TlV3O6(SeO3)2 (P63): theory against experiment

Volume: calculated: r2SCAN+rVV10 13.53 Å³/atom; r²SCAN 14.06 Å³/atom | expt.: 13.96 Å³/atom (296 K, diffraction)